- monoclinic barium dititanate (C2, no. 5), (100) plane strained biaxially by -3.6%, remaining dimensions unchanged: PBE0 theoretical bandgap energy 4.2 eV; vs experiment: BaTi2O5 (C2): optical gap = 3.4 eV (roughly, at an unstated temperature, from the optical absorption edge, on a single crystal)
- R-phase bismuth ferrite, +2.4% equibiaxial strain in (0001): GGA-PBEsol largest local spin magnetic moment μ_spin 3.488 μ_B, elastic strain energy 13.06 meV atom⁻¹, average in-plane stress (tensile positive) 7.047 GPa; vs experiment: unstrained BiFeO3 (perovskite, R3c): ordered moment = 3.7 μB (for Fe, neutron diffraction)
- monoclinic Sm₂Co₃Ge₅ (C2/c, no. 15): GGA-PBE average volume per atom 17 A^3/atom
- monoclinic ordered AlSe₀.₆₂₅S₀.₃₇₅ (Pm, no. 6), (001) plane strained biaxially by +2.4%, remaining dimensions unchanged: HSE06@PBE theoretical bandgap energy 1.8 eV
- Sb2FeGaO6 (R3), -3% biaxial strain in the (0001) plane: GGA-PBE (remark: doubtful: the k-points may have missed a band edge, or a crossing of bands) hole effective mass (harmonic mean over directions) 1.855 m_0
- monoclinic ordered W₀.₅Mo₀.₅N (C2/m, no. 12), ε_[010] = +1%, uniaxial: revPBE (remark: doubtful: the average over energy may be far from the value at the Fermi level itself, and can even change the other way) electronic density of states near the Fermi level (within about 0.4 eV) 0.461 states/eV per atom
- alpha-molybdenum disilicide: PET-OMAD-S (machine-learned potential) G_H 158.8 GPa, modulus of elasticity (Hill average) 377.0 GPa, ΔE (vs. P6222 phase) -22.12 meV atom⁻¹, ν (Hill average) 0.187, isotropic aggregate V_P 8.064 km s⁻¹, transverse acoustic velocity v_T in polycrystalline form 5.003 km s⁻¹; vs experiment: shear modulus = 166.5 GPa (tetragonal, about 96% dense, 6.041 g/cc), Young's modulus = 420 GPa, Poisson's ratio = 0.17 (298 K, approximate value)
- orthorhombic Fe₃CoNi₂ (Pmmm, no. 47), at a pressure of 7.5 GPa: GGA-PBE theoretical bandgap energy 0.0 eV
- KCrO2 (C2/m), +2% biaxial strain in the (100) plane: SCAN largest local spin magnetic moment μ_spin 2.812 μ_B
- rutile nickel fluoride, -1.2% equibiaxial strain in (001): GGA-PBEsol theoretical minimum direct band gap 1.177 eV; vs experiment: unstrained NiF2 (P42/mnm): band gap = 9.0 eV
- GeSb2Se4, sheet: PW91 (remark: doubtful) EA 4.9 eV
- cubic TaGe (F4̄3m, no. 216): GGA-PBEsol electronic density of states near the Fermi level (within about 0.2 eV) 0.805 states/eV per atom, average v_F 3.912 10⁵ m/s
- trigonal Ge₂SnC₃ (P3m1, no. 156): MACE-MPA-0 (machine-learned potential) G_H 68.36 GPa, modulus of elasticity (Hill average) 175.9 GPa, second-order elastic constant C11 248.2 GPa, second-order elastic constant C12 96.42 GPa, second-order elastic constant C13 67.64 GPa, second-order elastic constant C33 276.1 GPa
- tetragonal Sr₂HfSnO₆ (I4/m, no. 87): SevenNet-l3i5 (machine-learned potential) average volume per atom 14 A^3/atom
- zirconium disulfide, isolated sheet: PET-OMAD-S (machine-learned potential) (remark: without LO-TO splitting) maximum zone-center phonon frequency (no LO-TO splitting) 337 1/cm
- tetragonal Mn₂Fe₂Co₁₀NiPd (I4/mmm, no. 139), -1% equibiaxial strain in (001): GGA-PBEsol net magnetization 1.3 μB/atom
- monoclinic Cd₂As₃I (C2/c, no. 15), (001) plane strained biaxially by +4.5%, remaining dimensions unchanged: GGA-PBE theoretical bandgap energy 0.6 eV
- rhombohedral ordered CdS₀.₅Se₀.₅ (R3m, no. 160), +3% equibiaxial strain in (0001): GGA-PBEsol elastic strain energy 12.94 meV atom⁻¹, average in-plane stress (tensile positive) 2.685 GPa
- Ga₂Ge₂S₅, isolated sheet: vdW-DF theoretical bandgap energy 0.0 eV
- VRh3 (Pm-3m): GGA-PBEsol electronic density of states near the Fermi level (within about 0.2 eV) 0.586 states/eV per atom, average v_F 4.862 10⁵ m/s
- Hf2ZrS6 (P-3m1), +1.5% uniaxial strain along [1-100]: SevenNet-0+D3(BJ) (machine-learned potential) elastic strain energy 1.676 meV atom⁻¹, applied uniaxial stress (σ > 0 for tension) 1.669 GPa
- monoclinic In₃Ga₂AlP₆ (Cm, no. 8), +2% strain along [100], no Poisson relaxation: r2SCAN+D3(BJ) theoretical bandgap energy 1.3 eV
- orthorhombic K₂CuSb (Cmcm, no. 63), -1% equibiaxial strain in (001): r²SCAN lattice parameter a 10.44 angstrom, length of lattice vector b 7.817 angstrom, lattice constant c 6.301 angstrom, mass density 3.402 g/cm3, nearest-neighbor distance averaged over all atoms 2.995 angstrom, minimum first-shell coordination distance d_min of Sb 2.497 angstrom
- hexagonal GeZrN₂ (P6̄m2, no. 187): r²SCAN average v_F 2.679 10⁵ m/s